Simulation summary

r2SCAN+rVV10 gives RbBiS2 [R-3m] a density of 5.25 g/cm³ and a cohesive energy of 3.32 eV/atom. In the lab, Fe2N (Pbcn) shows an ordered moment of 0.06 μB (for Fe, average moment per Fe). In the lab, Fe2N (ζ, Pbcn) shows a saturation moment per atom of 0.033 μB (0 K). DFT (r2SCAN) predicts that Fe2N [P-1] has a largest atomic moment of 2.90 μB, a magnetisation of 1.19 T, a size of the spin polarisation at Fermi level of 33 % and a lead of parallel spins over the best other order of -45.8 meV per magnetic atom. DFT (r2SCAN) predicts that KMgSn [P4/nmm] has a formation energy of -0.26 eV/atom. r2SCAN+rVV10 predicts that Rb3AlV2O8 [P-3m1] has a net magnetic moment of 0.00 μB/atom.